{"formula": "WCrB6", "sg": "R3m", "xc": "DFT-r2SCAN", "ρ [g/cm3]": 7.24, "signed distance to the hull of all other phases (positive above) [meV/atom]": 81, "cohesive energy [eV/atom]": 6.30, "D(EF) [per eV per atom]": 0.11}
{"formula": "ilmenite-type lithium tantalate", "sg": "R-3", "measured": "LiTaO3 (R3c): volume 10.56 Å³/atom (diffraction)", "xc": "DFT-r2SCAN", "V/N [Å^3/atom]": 11}